DFT results

When monoclinic La6As2PCl3 (space group C2/m) is calculated with r2SCAN+rVV10, the volume is 27 Å³/atom.
We ran r2SCAN meta-GGA on tetragonal CdAlBO4 (space group I-4) and found that its volume is 11 Å³/atom.
When monoclinic RbLiRhCl6 (space group C2) is calculated with r2SCAN+rVV10, the volume is 26 Å³/atom.
When orthorhombic Y6Rh5Ir (space group Cmmm) is calculated with r2SCAN meta-GGA, the volume is 20 Å³/atom.
We ran r2SCAN+rVV10 on monoclinic RbSnS4 (space group P21/c) and found that its volume is 28 Å³/atom.
We ran r2SCAN meta-GGA on orthorhombic CoNiPt2 (space group Cmmm) and found that its volume is 13 Å³/atom.
When cubic ZrFeIrGa (space group F-43m) is calculated with r2SCAN meta-GGA, the volume is 15 Å³/atom.
We ran r2SCAN meta-GGA on monoclinic Zr2Ni2Zn3 (space group C2/m) and found that its volume is 15 Å³/atom.
When hexagonal Ni5Te (space group P-62m) is calculated with r2SCAN meta-GGA, the volume is 12 Å³/atom.
When C9H15ClN2O3 (space group P21) is calculated with r2SCAN+rVV10, the volume is 9 Å³/atom.
We ran r2SCAN meta-GGA on orthorhombic KAlB14 (space group Imma) and found that its volume is 8 Å³/atom.
When monoclinic Ca2InSbP (space group P21/m) is calculated with r2SCAN+rVV10, the volume is 26 Å³/atom.
When TbPt4In (space group F-43m) is calculated with r2SCAN meta-GGA, the volume is 18 Å³/atom.
We ran r2SCAN meta-GGA on monoclinic TiIrO4 (space group Pc) and found that its volume is 11 Å³/atom.
We ran r2SCAN meta-GGA on monoclinic CuGa2Al (space group P21/m) and found that its volume is 16 Å³/atom.
We ran r2SCAN meta-GGA on hexagonal MgZr5Sn3 (space group P63/mcm) and found that its volume is 22 Å³/atom.
When rhombohedral Rb2YIO6 (space group R-3m) is calculated with r2SCAN meta-GGA, the volume is 16 Å³/atom.
When orthorhombic Mg3Ni2Ga9 (space group Immm) is calculated with r2SCAN meta-GGA, the volume is 16 Å³/atom.
We ran r2SCAN meta-GGA on monoclinic Cs2RbK2ReO6 (space group C2/m) and found that its volume is 19 Å³/atom.
We ran r2SCAN meta-GGA on tetragonal Nb3Ge (space group P42/n) and found that its volume is 17 Å³/atom. When Nb3Ge (Pm-3n) is measured, the volume is 17.25 Å³/atom (diffraction).
We ran r2SCAN+rVV10 on Pu2HBr3 (space group C2/m) and found that its volume is 26 Å³/atom.
We ran r2SCAN meta-GGA on LiCa2NS (space group P4/mmm) and found that its volume is 18 Å³/atom.
We ran r2SCAN+rVV10 on rhombohedral KTl2InBr6 (space group R-3) and found that its volume is 35 Å³/atom.
When orthorhombic Pd2PtCd (space group Cmmm) is calculated with r2SCAN meta-GGA, the volume is 16 Å³/atom.
When NaNi2RuO6 (space group R3) is calculated with r2SCAN+U, the volume is 10 Å³/atom.
When La3Pt4Zn2 (space group C2/m) is calculated with r2SCAN meta-GGA, the volume is 22 Å³/atom.
We ran r2SCAN meta-GGA on trigonal RbPaV2O8 (space group P-3m1) and found that its volume is 19 Å³/atom.
When Ba3CuNb2O9 (space group C2/m) is calculated with r2SCAN meta-GGA, the volume is 14 Å³/atom.
We ran r2SCAN meta-GGA on orthorhombic YVSb3 (space group Pbcm) and found that its volume is 24 Å³/atom.
When orthorhombic Ba2ZnAl5 (space group Cmcm) is calculated with r2SCAN meta-GGA, the volume is 25 Å³/atom.
When orthorhombic Ag5(PO4)F2 (space group Amm2) is calculated with r2SCAN meta-GGA, the volume is 14 Å³/atom.
We ran r2SCAN+U on hexagonal LaNpBr6 (space group P-6) and found that its volume is 31 Å³/atom.